When perovskite KUO₃ is calculated with hybrid DFT (HSE06) (remark: doubtful), the calculated widest gap near the Fermi level is 3.448 eV.
When Sb_Hg in orthorhombic Mg₂HgS₃ [Fdd2] (on 1 of 4 sublattice sites) is calculated with HISS, the calculated widest gap near the Fermi level is 1.595 eV, the calculated gap between filled and empty levels is 1.595 eV, the net spin moment of the cell is 1 μB and the largest spin moment on one atom is 0.320 μB.
When tetragonal RbClF [I4/mmm] is calculated with hybrid DFT (HSE06), the calculated widest gap near the Fermi level is 4.671 eV and the calculated gap between filled and empty levels is 4.671 eV.
When Al_Ta in orthorhombic Ta₂O₅ [Pmmn] (25% Al doping) is calculated with DFT (PBEsol) (remark: doubtful: the moment doesn't fit the electron count, so bands are partly filled on this k-mesh), the calculated widest gap near the Fermi level is 1.446 eV and the calculated gap between filled and empty levels is 0.000 eV. As measured, undoped Ta2O5 (Amm2) has a band gap of 4.0 eV (powder, diffuse reflectance).
When Ga3AlSb4 [Amm2] is calculated with AM05, the calculated widest gap near the Fermi level is 0.227 eV and the calculated gap between filled and empty levels is 0.227 eV.
When a neutral O vacancy (site 4 of 8) in Cd4Sn5GeO16 [P-1] (52-atom cell) is calculated with GW (G0W0 from r²SCAN), the calculated widest gap near the Fermi level is 2.260 eV and the calculated gap between filled and empty levels is 2.260 eV.
We ran DFT (PBEsol) on neutral V_Cd (site 1 of 2) in monoclinic Cd₂HgZn₃Te₆ [Pm] (cell size N_atoms = 24) and found that its calculated widest gap near the Fermi level is 0.644 eV and its calculated gap between filled and empty levels is 0.000 eV.
When S substituting for Br (site 2 of 2) in RbK2SbBr6 [R3] (1 in 18) is calculated with HISS, the calculated widest gap near the Fermi level is 2.754 eV, the calculated gap between filled and empty levels is 1.128 eV, the net spin moment of the cell is 1 μB and the largest spin moment on one atom is 0.175 μB.
We ran hybrid DFT (HSE06) on Au substituting for Zn in AgZn2AlS4 [I-42m] (1 in 8) and found that its calculated widest gap near the Fermi level is 2.075 eV, its calculated gap between filled and empty levels is 0.556 eV, its net spin moment of the cell is 1 μB and its largest spin moment on one atom is 0.277 μB.
When neutral V_O in tetragonal MgCdO₂ [I-42d] (cell size N_atoms = 32) is calculated with DD-r²SCANH, the calculated widest gap near the Fermi level is 2.626 eV and the calculated gap between filled and empty levels is 2.626 eV.
When Se substituting for O (site 6 of 6) in Pb2HfTiO6 [P-1] (1 in 24) is calculated with hybrid DFT (HSE06), the calculated widest gap near the Fermi level is 3.394 eV and the calculated gap between filled and empty levels is 3.394 eV.
We ran HSE06+D3(BJ) on Br_S (site 2 of 3) in trigonal Sn₂GeS₃Se₃ [P3m1] (on 1 of 12 sublattice sites) and found that its calculated widest gap near the Fermi level is 0.969 eV and its calculated gap between filled and empty levels is 0.000 eV.
When neutral V_Al (site 1 of 2) in orthorhombic Sc₂Al₃N₅ [Imm2] (cell size N_atoms = 50) is calculated with r²SCAN+D3(BJ)-ATM, the calculated widest gap near the Fermi level is 1.185 eV and the calculated gap between filled and empty levels is 0.965 eV.
When neutral V_Pb (site 2 of 3) in trigonal Pb₃Sn₃SSe₅ [P3m1] (cell size N_atoms = 36) is calculated with LAK, the calculated widest gap near the Fermi level is 0.528 eV and the calculated gap between filled and empty levels is 0.000 eV.
We ran r²SCANh on tetragonal Ga₃Al₃N₄P₂ [P-4m2] and found that its calculated widest gap near the Fermi level is 1.350 eV and its calculated gap between filled and empty levels is 1.350 eV.
When rhombohedral MgCd₃Zn₂O₆ [R3] is calculated with EV93, the calculated widest gap near the Fermi level is 0.795 eV and the calculated gap between filled and empty levels is 0.795 eV.
When Mn_Zn in B3 ZnO (on 1 of 27 sublattice sites) is calculated with hybrid DFT (HSE06) (remark: doubtful), the calculated widest gap near the Fermi level is 1.689 eV. In experiments on undoped ZnO (zinc blende, F-43m), the band gap is 3.27 eV.
When neutral As_Ga (site 4 of 4) in rhombohedral InGa₄P₄As [R3m] (cell size N_atoms = 30) is calculated with DFT (r2SCAN), the calculated widest gap near the Fermi level is 0.537 eV and the calculated gap between filled and empty levels is 0.537 eV.
When neutral Sc_Ga in trigonal Sc₃GaAl₂N₆ [P-3m1] (cell size N_atoms = 48) is calculated with hybrid DFT (HSE06), the calculated widest gap near the Fermi level is 1.954 eV and the calculated gap between filled and empty levels is 1.954 eV.
When α-PbO2-type SnO2 [Pbcn] is calculated with r²SCAN+D3(BJ)-ATM, the calculated widest gap near the Fermi level is 2.070 eV and the calculated gap between filled and empty levels is 2.070 eV. As measured, SnO2 (Pbcn) has a band gap of 3.74 eV (film, optical transmission).
When Al_In (next to 2 S and 2 Se) in tetragonal AgIn₅S₄Se₄ [P-42m] (on 1 of 10 sublattice sites) is calculated with hybrid DFT (HSE06), the calculated widest gap near the Fermi level is 1.225 eV and the calculated gap between filled and empty levels is 1.225 eV.
We ran GAM on Cd_Zn (site 2 of 2) in orthorhombic BeZn₃O₄ [Pmn2₁] (on 1 of 12 sublattice sites) and found that its calculated widest gap near the Fermi level is 2.045 eV and its calculated gap between filled and empty levels is 2.045 eV.
When Mg_Sn in chalcopyrite-type ZnSnP₂ (on 1 of 10 sublattice sites) is calculated with B3PW91 (remark: doubtful: the k-mesh, or the interpolation on it, may be too coarse), the calculated widest gap near the Fermi level is 1.311 eV, the net spin moment of the cell is 2 μB and the largest spin moment on one atom is 0.086 μB. In the lab, undoped ZnSnP2 (chalcopyrite, I-42d) shows a band gap of 1.66 eV (at Γ).
When S_Se (site 2 of 4) in triclinic Hg₅Zn₂Se₇ [P1] (on 1 of 14 sublattice sites) is calculated with hybrid DFT (HSE06), the calculated widest gap near the Fermi level is 0.571 eV and the calculated gap between filled and empty levels is 0.571 eV.